DFT results

NbIrSi in Pnma by r²SCAN => volume 15 Å³ per atom [experiment: volume = 14.76 Å³/atom (diffraction)]
YbFe₂Ge₂ in I4/mmm, ferromagnetic (001) planes stacked antiferromagnetically by PBEsol+SOC (remark: 4f moments left out) => net magnetic moment 0.0 μB per atom
C4H12Br6O4Ta2 in P-1 by r²SCAN+D3(BJ)-ATM+SOC (remark: doubtful) => hole mass (harmonic mean over directions) 6.798 m_e
BaCuBi in P6₃/mmc by GGA-PBEsol => formation energy -0.6 eV per atom
Fr₂TeCl₆ in Fm3̄m, +2.4% (110) biaxial strain, out-of-plane dimension fixed by r²SCAN (remark: doubtful) => hole mass (harmonic mean over directions) 2.684 m_e
GaAl₆NAs₆ in Cm, uniaxial strain ∥ [100]: -1.2% by r²SCAN => hole mass (harmonic mean over directions) 0.380 m_e, energy relative to the unstrained cell 0.776 meV/atom, uniaxial stress, positive in tension -0.984 GPa
CeZnIn in P63/mmc, +2.25% biaxial strain in the (11-20) plane, other dimensions held by SevenNet-0 (machine-learned potential) => energy relative to the unstrained cell 7.448 meV/atom, mean in-plane stress, positive in tension 2.161 GPa
Zr₄NiPt₃Ge₄ in Pm by GGA-PBEsol => density of states within about 0.4 eV of the Fermi level 0.331 states/eV per atom